Computed values

formula, space group, functional, result, measured
Cs₆F₇O₁₁SbTe₅, P-1, DFT-HSE06, theoretical least direct gap 4.96 eV; theoretical band gap with spin-orbit coupling 4.85 eV, -
wurtzite-derived BeCN₂, -, HSEsol, theoretical least direct gap 7.08 eV; density 3.40 g/cm³; energy above competing phases 60 meV/atom, -
R-Nb2O5, C2/m, DFT-HSE06, theoretical least direct gap 4.44 eV; theoretical band gap with spin-orbit coupling 3.72 eV, "Nb2O5 (U3O8 type): band gap = 3.3 eV; Nb2O5 (orthorhombic, Pbam): band gap = 3.5 eV"
BeZnP4, P21/c, DFT-HSE06, theoretical least direct gap 2.03 eV, -
chalcopyrite AgAlSe2, I-42d, DFT-HSE06, theoretical least direct gap 2.35 eV, band gap = 2.55 eV
phenacite-type Li₂MoO₄, -, DFT-HSE06, theoretical least direct gap 6.18 eV; theoretical band gap with spin-orbit coupling 6.12 eV; density 3.04 g/cm³; energy above competing phases -78 meV/atom, density = 3.03 g/cm³ (single crystal)
S₃V₂, P2₁/m, DFT-HSE06, theoretical least direct gap 1.24 eV, -
CaCo₃O₁₂Ti₄, Im-3, r2SCAN+U, theoretical least direct gap 2.00 eV, -
Mg₃O₈P₂, P2₁/c, DFT-HSE06, theoretical least direct gap 6.61 eV, -
ordered In₀.₅Ga₁.₅O₃, Cm, DFT-HSE06, theoretical least direct gap 3.74 eV; theoretical band gap with spin-orbit coupling 3.67 eV, "In0.5Ga1.5O3 (alloy): band gap = 4.55 eV (PLD film); In0.5Ga1.5O3 (alloy, monoclinic beta-Ga2O3 type (dominant), C2/m): band gap = 4.55 eV (film)"
O₆Sc₂W, Pbcn, DFT-HSE06, theoretical least direct gap 4.40 eV; theoretical band gap with spin-orbit coupling 4.34 eV, -
(N2Se2S)(CF3SO3), P21/c, DFT-HSE06, theoretical least direct gap 1.95 eV; theoretical band gap with spin-orbit coupling 1.95 eV, -
B₁₄C₆Mg₃N₈, P-3, r2SCANh, theoretical least direct gap 2.65 eV; density 2.32 g/cm³; energy above competing phases 107 meV/atom, -
N₃NbO₂Zr₂, Cmcm, DFT-HSE06, theoretical least direct gap 3.70 eV; density 5.28 g/cm³, -
Be5TeS4, P21, DFT-HSE06, theoretical least direct gap 4.13 eV; density 3.18 g/cm³; energy above competing phases 58 meV/atom, -
Ga₃I₂PbTe₃, P3m1, DFT-HSE06, theoretical least direct gap 1.27 eV; theoretical band gap with spin-orbit coupling 0.94 eV, -